DFT results

YP6 (Pm-3m)
functional: PBEsol
ΔH_f: 0.86 eV atom⁻¹

GaAu (P4/nmm)
functional: r2SCAN
ρ × λ parallel to the c axis: 11.89 10⁻¹⁶ Ω m²

Ca4SeO3 (Pm-3m)
functional: PET-OMAD-S (machine-learned potential)
Voigt–Reuss–Hill shear modulus: 58.06 GPa
E_VRH: 140.5 GPa
highest phonon frequency at q = 0 for the cell used in the calculation: 408.3 cm^-1
Hill-averaged Poisson ratio: 0.210
polycrystalline longitudinal elastic wave velocity v_l: 6.732 km s⁻¹
transverse acoustic velocity v_T in polycrystalline form: 4.078 km s⁻¹

fcc Al, +0.75% equibiaxial strain in (001)
functional: PBE
DOS within ~0.2 eV of E_F: 0.386 states/eV per atom
Fermi-surface average of v_F: 14.93 10⁵ m/s
intraband plasma frequency ω_p (isotropic average): 12.49 eV
unscreened plasma energy in the basal plane: 12.55 eV
c-axis unscreened plasma energy: 12.37 eV
direction-averaged ρλ: 4.966 10⁻¹⁶ Ω m²
expt.: unstrained Al (Fm-3m): plasma energy = 15.2 eV (from fit of measured dielectric function to free-electron model, optical), plasma energy = 14.8 eV, plasma energy = 14.9 eV, product of resistivity and mean free path = 7.6 10⁻¹⁶ Ω m² (single crystal, by Fuchs' model, residual resistivity against thickness)

α-Sn (Fd-3m), +2.4% equibiaxial strain in (111)
functional: WC+SOC
DOS within ~0.2 eV of E_F: 0.100 states/eV per atom

WGeSi (Fdd2)
functional: PBEsol
volume: 14.1 Å³ per atom

SrHgO2 (R-3m), +0.75% equibiaxial strain in (0001)
functional: GLLB-SC
calculated smallest direct gap: 5.121 eV

Nb3V (Fm-3m)
functional: PET-OMAD-S (machine-learned potential)
ΔH_f: 0.05 eV atom⁻¹

NaAg2 (Fd-3m)
functional: LDA
min. optical phonon freq. at Γ (imag. as negative): 64.67 cm^-1

TiTaW2 (P4/mmm)
functional: PBE
ΔH_f: 0.00 eV atom⁻¹

ordered Sn0.5Ge0.5 (F-43m)
functional: PET-OMAD-S (machine-learned potential)
Voigt–Reuss–Hill shear modulus: 24.99 GPa
E_VRH: 64.09 GPa
elastic constant C11: 71.87 GPa
elastic constant C12: 37.76 GPa
elastic constant C44: 32.28 GPa
Hill-averaged Poisson ratio: 0.283

PdAg2Sn (Fm-3m)
functional: LDA
DOS within ~0.2 eV of E_F: 0.342 states/eV per atom
Fermi-surface average of v_F: 9.502 10⁵ m/s